## alpha-tin monosulfide, -1.5% biaxial strain in the (001) plane
DFT (PBEsol) results
volume: 23.3 Å³/atom
experiment: unstrained SnS (Pnma): volume = 24.31 Å³/atom (diffraction)

## SrCaZr2N4 [P4mm]
r²SCAN0 results
computed band gap: 3.47 eV

## inverse Heusler Mn2RuSn [F-43m], -0.5% biaxial strain in the (111) plane
DFT (PBEsol) results
remark: doubtful; without LO-TO splitting
top optical phonon: 249 cm-1

## Ge1 Mo1 Si3 W1 [P4/mmm]
MS-B86bl results
density of states within about 0.4 eV of the Fermi level: 0.128 states/eV per atom

## Cu2 Ga1 Y2 [Cmmm]
DFT (LDA) results
density of states within about 0.2 eV of the Fermi level: 0.737 states/eV per atom

## La2 Na1 O6 Ta1 [P21/c]
rev-vdW-DF2 results
computed smallest direct gap: 4.111 eV

## As1 H1 K1 Na1 [P3m1], on the lattice of KNaPH
HISS results
lowest optical phonon at the zone centre (negative if imaginary): 65.94 cm⁻¹

## Cs2 F6 K1 La1 [Fm-3m]
hybrid DFT (HSE06) results
volume: 23.4 Å³/atom

## Ge2 Se3 Te1 Y6 [C2]
DFT (r2SCAN) results
density of states within about 0.4 eV of the Fermi level: 0.303 states/eV per atom
highest zone-centre vibration of the computed cell: 216.0 cm⁻¹
energy of mixing from Y3GeTe2 and Y3GeSe2 in the Immm structure: 11.77 meV/atom

## Ca1 P1 Rh1 [P-6m2]
DFT (r2SCAN) results
volume: 19.4 Å³/atom

## La2GaAl2Ge [P-6m2], +0.5% biaxial strain in the (0001) plane
SevenNet-0 (machine-learned potential) results
lowest optical phonon at the zone centre (negative if imaginary): 53.91 cm⁻¹

## Al2 Ga2 N3 P1 [Cmm2], +1% biaxial strain in the (001) plane
DFT (r2SCAN) results
energy relative to the unstrained cell: 1.864 meV/atom
mean in-plane stress, positive in tension: 2.276 GPa

## PSe2 [C2]
rVV10 results
lowest optical phonon at the zone centre (negative if imaginary): 27.13 cm⁻¹

## titanium monosilicide (TiSi) [Cmcm]
r²SCAN+D3(BJ)+SOC results
volume: 14.5 Å³/atom

## Rh3 Sn1 Sr2 [R-3m]
r²SCAN+D3(BJ)-ATM+SOC results
density of states within about 0.2 eV of the Fermi level: 0.536 states/eV per atom

## LiSr2NS [P4/mmm]
r²SCAN-L results
hole mass (harmonic mean over directions): 0.795 m_e

## Cd1 S3 Zn2 [I-4m2]
DFT (PBEsol) results
computed smallest direct gap: 1.562 eV

## Ga2Al2PSb3 [R3m]
PET-MAD-S 1.6 (machine-learned potential) results
lowest optical phonon at the zone centre (negative if imaginary): 43.49 cm⁻¹

## barium disilicide (BaSi2) [P6/mmm]
DFT (r2SCAN) results
density of states within about 0.2 eV of the Fermi level: 0.581 states/eV per atom
mean Fermi velocity: 5.967 10⁵ m/s
energy relative to the P-3m1 structure: 33.18 meV/atom

## Be1 S1 Te1 Zn1 [R3m], +0.8% uniaxial strain along [0001]
GLLB-SC results
computed band gap: 1.73 eV

## Cu2 O5 Sc2 Se2 Sr3 [I4/mmm]
vdW-DF-C09 results
computed band gap: 1.53 eV
experiment: band gap = 2.9 eV

## Hg1 Pb2 S3 [Cmcm]
TASK results
hole mass (harmonic mean over directions): 0.472 m_e

## Br4 Cs3 Fr3 H2 [C2/m]
DFT (PBEsol) results
mean electron mass: 0.44 m_e

## Bi1 Ga2 Nb4 Rh4 Sb1 [I-4]
DFT (r2SCAN) results
remark: without LO-TO splitting
top optical phonon: 247 cm-1